DFT results

| Compound | Symmetry | Functional | Volume [A^3/atom] | experiment |
|---|---|---|---|---|
| Na5Al3F14 | P4/mnc | r²SCAN+rVV10 | 11.2 | volume = 11.63 Å³/atom (diffraction) |
| SiI4 (silicon tetraiodide) | Pa-3 | LAK | 44.5 | volume = 42.98 Å³/atom (diffraction) |
| Sr(OH)2 (strontium hydroxide) | Pnma | PBE0 | 11.8 | - |
| NdIr2 | Fd-3m | PBE0 | 18.5 | volume = 18.33 Å³/atom (diffraction) |
| Pb4V2O4(Se2O5)(SeO3)4 | Fdd2 | PBEsol | 15.1 | volume = 15.07 Å³/atom (296 K, diffraction) |
| K3Ta2AsS11 | Cc | rev-vdW-DF2 | 24.4 | volume = 24.22 Å³/atom (100 K, diffraction) |
| CuAl2-type iron digermanide | - | r²SCAN0 | 14.9 | - |
| post-perovskite calcium iridate | - | vdW-DF3-opt2 | 11.3 | volume = 11.34 Å³/atom (298 K, diffraction) |
| cubic cesium silver indium chloride | - | r2SCAN | 29.0 | volume = 28.68 Å³/atom (213 K, diffraction) |
| ottemannite tin sesquisulfide | Pnma | vdW-DF3-opt2 | 23.4 | volume = 23.34 Å³/atom (diffraction) |
| Zn3P2S8 | P-4n2 | HSE06 | 21.9 | volume = 21.31 Å³/atom (diffraction) |
| Ag7PbP3S12 | P2_1/c | r²SCAN+D3 | 21.2 | volume = 21.37 Å³/atom (293 K, diffraction) |
| graphite (carbon) | P6_3/mmc | optB86b-vdW | 8.8 | volume = 8.82 Å³/atom (diffraction) |
| rock-salt rubidium bromide | - | r²SCAN0 | 41.2 | volume = 40.65 Å³/atom (diffraction) |
| LiNb3O8 (lithium triniobate) | P2_1/c | r²SCAN+D4 | 11.4 | volume = 11.40 Å³/atom (diffraction) |
| Zn3In2S6 | P3m1 | PBE0 | 21.7 | volume = 22.29 Å³/atom (diffraction) |
| Fe3P | I-4 | r²SCANh | 11.7 | - |
| Mn3B4 | Immm | PET-OMat (a learned potential that was trained on PBE), at its own relaxed structure and not DFT's | 7.9 | volume = 8.24 Å³/atom (diffraction) |
| BiPS4 (bismuth thiophosphate) | Ibca | optB88-vdW | 24.3 | volume = 24.13 Å³/atom (diffraction) |
| hcp hafnium | - | OFR2 | 21.8 | volume = 22.35 Å³/atom (diffraction) |
| LuMnO3 (lutetium manganite) | P6_3cm | PBE0 | 11.9 | volume = 11.96 Å³/atom (293 K, diffraction) |
| SrGa2S4 | Fddd | PBE | 24.3 | - |
| NaBaP3O9 | P2_12_12_1 | vdW-DF-cx | 14.1 | volume = 14.02 Å³/atom (diffraction) |
| CsB3O5 | P212121 | revPBE | 15.4 | volume = 13.35 Å³/atom (diffraction) |
| B1 dysprosium arsenide | - | LDA | 22.8 | volume = 24.14 Å³/atom (diffraction) |
| Mn2ZnAs2 | P-3m1 | vdW-DF-cx | 17.1 | volume = 19.13 Å³/atom (diffraction) |
| CrB-type yttrium monosilicide | - | HSE06 | 21.5 | - |
| InCl3 (indium(III) chloride) | C2/m | revPBE+D3 | 26.5 | - |
| KAg2SbS4 | I-42m | PBE | 26.6 | volume = 25.01 Å³/atom (diffraction) |
| brannerite-type magnesium metavanadate | C2/m | SCAN | 11.0 | volume = 11.28 Å³/atom (diffraction) |
| D03-ordered triiron aluminide | - | revPBE+D3 | 11.4 | - |
| B2 ScAg | Pm-3m | rev-vdW-DF2 | 19.7 | volume = 19.86 Å³/atom (diffraction) |